{"formula": "α-quartz SiO2", "sg": "P3221", "xc": "PBEsol", "volume per atom [Å³/atom]": 13, "experimental value": "volume 12.58 Å³/atom (298 K, diffraction)"}